DFT results

We ran rev-vdW-DF2 on monoclinic MnTa2 (P2_1/m) and found that its computed band gap is 0.0 eV.
When cubic OSc3Ta (Pm-3m) is calculated with DFT-LDA, the computed band gap is 0.0 eV.
When Ca3As2P (P-62m) is calculated with HSE06 hybrid DFT, the computed band gap is 0.5 eV.
We ran B3LYP on orthorhombic strontium zinc oxide (SrZnO2) (Pnma) (at 8 GPa) and found that its computed band gap is 4.4 eV. As measured, SrZnO2 (Pnma) has a band gap of 3.95 eV (nanostructure, optical absorption edge).
When MgHgZnTe3 (Cm) is calculated with r2SCAN meta-GGA, the computed band gap is 1.3 eV.
We ran DD-RSH-CAM on tetragonal Br4Cu2Zn (P-42m) and found that its computed band gap is 4.5 eV.
We ran DFT (PBEsol) on orthorhombic LaNi2Zr (Amm2) and found that its computed band gap is 0.0 eV.
When Cu2CdGeSeSTe2 (Cm) is calculated with OFR2, the computed band gap is 0.0 eV.